Calculated properties

Within PBE0, a 2D form of CdI2-type magnesium dichloride (2-layer-thick film) is found to have an ionisation energy of 9.51 eV.
Within DFT-PBEsol, trigonal GaAlNAs(11-20) in #156 (3.6 Å thick film) is found to have an ionisation energy of 5.51 eV.
Within DFT-PBEsol, the (100) surface of K5Ba2Sb3 in I4/mmm (11.6 Å film) is found to have an ionisation energy of 2.55 eV.
trigonal ordered Ga₀.₂₅Al₀.₇₅N(11-20) in #156 (7.8 Å thick film) was studied in revPBE, where its ionisation energy equals 5.47 eV.
Within HSE03, a 2D form of 3R-MoSSe (thickness 1 layer) (remark: doubtful) is found to have an ionisation energy of 5.59 eV.
tetragonal PbSbO₂Br(100) in #107 (7.9 Å thick film) was studied in DFT-PBE, where its ionisation energy equals 5.52 eV.
Within DFT-r2SCAN, the (10-10) surface of Li2HCl in R-3m (4.8 Å film) is found to have an ionisation energy of 5.93 eV.
trigonal ordered PbS₀.₅Se₀.₅(11-20) in #156 (10.4 Å thick film) was studied in DFT (LDA), where its ionisation energy equals 4.69 eV.
Within DFT (LDA), the (11-20) surface of R8 Ge in R-3 (7.5 Å film, hydrogen-capped) is found to have an ionisation energy of 4.35 eV.
Experimentally, GaN (P63mc) has an ionisation energy of 7.5 eV (p-type; sum of electron affinity and band gap). Within RPBE, wurtzite gallium(III) nitride(10-10) (8.3 Å thick film) is found to have an ionisation energy of 5.53 eV.
Within DFT-PBEsol, cubic hafnium orthosilicate(110) in #216 (5.8 Å thick film) is found to have an ionisation energy of 5.34 eV.
orthorhombic BC₂N(110) in #17 (12.8 Å thick film) was studied in DFT-PBE, where its ionisation energy equals 5.50 eV.
Measurements on the (110) surface of GaSb (F-43m) find an ionisation energy of 4.91 eV ((110) face). Within PBE+D3(BJ), gallium antimonide-I(110) (8.8 Å thick film) is found to have an ionisation energy of 4.52 eV.
monoclinic CaMgC₄(010) in #8 (7.4 Å thick film) was studied in LAK, where its ionisation energy equals 6.32 eV.
Within PBEsol+D3(BJ), rhombohedral AgBiPI(11-20) in #160 (4.1 Å thick film) is found to have an ionisation energy of 4.48 eV.
Within DFT-r2SCAN, monoclinic Sc₄AlGaN₆(010) in #12 (13.8 Å thick film) is found to have an ionisation energy of 3.42 eV.